Computed values

compound  space group  system  theory  average volume per atom [Å³ per atom]  experimental value
monoclinic NaGaSTe  Cc, #9  -  HSE06  28.0  -
ZrAuAl  Amm2  -  r2SCAN  18.5  -
tetragonal Ru2NiAl3  P4/mmm, #123  -  LDA  12.5  -
D022 TaAl3  I4/mmm  -1% biaxial strain in the (001) plane  HISS+SOC  15.3  unstrained TaAl3 (I4/mmm): volume 15.75 Å³/atom (293 K, diffraction)
B19 TiAu martensite  -  +1.5% biaxial strain in the (001) plane  PBEsol  16.5  unstrained TiAu (Pm-3m): volume 17.23 Å³/atom (diffraction)
Nb3Zn  Pm-3n  -  BEEF-vdW  17.4  -
TaPtGe  P21/m  -  HSE06  16.1  -
chalcopyrite MgSiN2  I-42d, #122  -  TPSS  10.7  -
chalcopyrite CuGaSe2  I-42d, #122  -  HSE06  22.2  volume 21.76 Å³/atom (293 K, diffraction)
cubic NaNbF6  Fm-3m, #225  -  HSE06  18.5  -
cubic PbS2  Fd-3m, #227  -  MACE-MPA-0 (machine-learned potential)  26.7  -
K3Zn2F7  I4/mmm  -  r2SCAN  14.4  volume 14.54 Å³/atom (diffraction)
tetragonal Si2C3  I-4m2, #119  at 10 GPa  MEAM (force field)  8.7  -
monoclinic Ba2LaTaO6  C2/m, #12  -2% biaxial strain in the (001) plane  PET-OMAD-S (machine-learned potential)  15.8  -
Eu2Rh4AsP3  Amm2  -  HSEsol  16.0  -
hexagonal MoIr  P-6m2, #187  -  r2SCAN  14.7  MoIr (Pmma): volume 14.64 Å³/atom (diffraction)
hexagonal Ti4In3  P6/mmm, #191  -  HSE06  18.9  -
chalcopyrite AgAlS2  I-42d, #122  +2.4% biaxial strain in the (110) plane  HSE06  21.9  unstrained AgAlS2 (I-42d): volume 20.80 Å³/atom (diffraction)
rhombohedral TiSn2S3Se3  R3, #146  -  r2SCAN+D3(BJ)  23.7  -
cubic TiRuRhAl  F-43m, #216  -  r2SCAN  13.8  -
monoclinic Mg6Ti2NbPb3  C2/m, #12  -  r2SCAN  20.5  -
AgInSn  Ima2  -  HSE06  23.1  -
monoclinic ordered Ta0.5Nb0.5As0.5P0.5  Pc, #7  -  optB88-vdW  17.0  -
tetragonal MoCuNi2  I4/mmm, #139  -  r2SCAN  11.9  -